DFT results

- ThOTe (space group P4/nmm): BEEF-vdW (remark: it relaxed far from the starting structure) V/N 24.6 Å³ per atom; vs experiment: volume = 21.27 Å³/atom (100 K, diffraction)
- hexagonal Fe2BP3O12 (space group P63/m, No. 176): B3LYP V/N 12.0 Å³ per atom; vs experiment: volume = 11.49 Å³/atom (293 K, diffraction)
- xenotime ErPO4: LAK V/N 11.8 Å³ per atom; vs experiment: volume = 11.73 Å³/atom (diffraction)
- CuAl2-type Mn2B: optB88-vdW V/N 8.8 Å³ per atom; vs experiment: volume = 9.29 Å³/atom (diffraction)
- monoclinic YCl3 (space group C2/m, No. 12): HSE06 V/N 35.5 Å³ per atom; vs experiment: volume = 31.05 Å³/atom (diffraction)
- orthorhombic Bi2ZnB2O7 (space group Pba2, No. 32): BLYP V/N 13.1 Å³ per atom; vs experiment: volume = 12.13 Å³/atom (293 K, diffraction)
- cubic Tl3VS4 (space group I-43m, No. 217): rev-vdW-DF2 V/N 26.8 Å³ per atom; vs experiment: volume = 26.41 Å³/atom (diffraction)
- monoclinic RbPb2Cl5 (space group P21/c, No. 14): MS2 V/N 28.4 Å³ per atom